compound; symmetry; system; observed; method; remark; mean atomic volume [Å3/atom]
zinc-blende tin carbide; -; -; -; r2SCAN; -; 16.1
wolframite-type magnesium tungstate; -; -; volume = 11.00 Å³/atom (diffraction); PBEsol; -; 11.0
LiCuCl2; R-3m; P = 3 GPa; -; r2SCAN; -; 15.7
Nd3Ni2Ga9; Immm; -; -; PBE; -; 18.8
CdPbSSe; R3m; ε_biax = +0.8% in the (0001) plane; -; CHGNet 0.3.0 (machine-learned potential); -; 25.4
CdMg3S2Se2; P3m1; -; -; PBEsol; -; 24.9
ZnF2; Pbcn; -; ZnF2 (P42/mnm): volume = 11.55 Å³/atom (diffraction); PBE+D3(BJ); -; 11.8
ScCu2; I4/mmm; ε_biax = +0.8% in the (001) plane; -; PBE+rVV10L; -; 15.2
galena (PbS); Fm-3m; -; volume = 25.86 Å³/atom (120 K, diffraction); optB86b-vdW; -; 26.3
TaNbMo2As4; Pm; ε_biax = -3.6% in the (001) plane; -; PET-OMat-S (machine-learned potential); -; 16.7
rock-salt zirconium carbide; Fm-3m; -; volume = 12.98 Å³/atom (298 K, diffraction); LDA; -; 12.4
manganese nickel nitride; P-4m2; -; Mn3NiN (Pm-3m): volume = 11.74 Å³/atom (diffraction); MACE-MPA-0 (machine-learned potential); doubtful; 10.6
GeSi3; P2/m; ε_biax = +1.6% in the (001) plane; -; PBEsol; -; 21.2
MgGaAlO4; Imma; [100] axis strained uniaxially by -2.4%; -; PET-OMAD-S (machine-learned potential); -; 9.9
InY3Al2N6; Cm; -; -; PET-MAD-S 1.6 (machine-learned potential); -; 14.6
GeSi2N4; P21/m; +1.6% biaxial strain in the (001) plane; -; PET-OMAD-S+D3(BJ) (machine-learned potential); -; 11.2
WSSe; P-6m2; P-6m2 order with 35% unlike pairs; -; MACE-MPA-0+D3(BJ) (machine-learned potential); -; 19.4
Sr2TiSnO6; P4/mmm; P = 4 GPa; -; vdW-DF-C09; -; 12.5
Y2ScAlO6; P-6m2; P = 9 GPa; -; PBEsol; -; 11.9
HgZnSe2; P3m1; P = 3 GPa; -; PET-OMat-S (machine-learned potential); -; 25.6
spinel zinc indate; Fd-3m; -; -; PBEsol; -; 12.7
In3GaTeSe3; P3m1; ε_biax = +1.2% in the (0001) plane; -; PET-OMat-S+D3(BJ) (machine-learned potential); -; 29.8
SnGe3Si2N8; Pm; [100] axis strained uniaxially by +1.5%; -; MACE-MPA-0 (machine-learned potential); -; 12.7
indium niobate; Cmmm; ε_biax = -1% in the (001) plane; unstrained InNbO4 (P2/c): volume = 11.96 Å³/atom (diffraction); CHGNet 0.3.0 (machine-learned potential); -; 12.7
Ni2InBi; Pmn21; -; -; PBE; -; 17.9
AlBP2; R3m; -; -; PBE; -; 16.2
infinite-layer CaCoO2; P4/mmm; -; -; rigid-ion Morse (force field); doubtful: it relaxed to a cell whose proportions differ from the given one's by over 8%; 12.2
Ga2NAs; R3m; -; -; PBEsol; -; 16.7
TaVMoO8; P1; P1 site ordering, fraction of unlike pairs = 100%; -; r2SCAN; -; 13.4
SnSiC2; P3m1; P3m1 site ordering, fraction of unlike pairs = 25%; -; PET-OMAD-S+D3(BJ) (machine-learned potential); -; 12.8
BaSrHfTaO6; F-43m; -; -; PBE; -; 14.1
Sr2HfSnN4; C2/m; -; -; revPBE; -; 15.1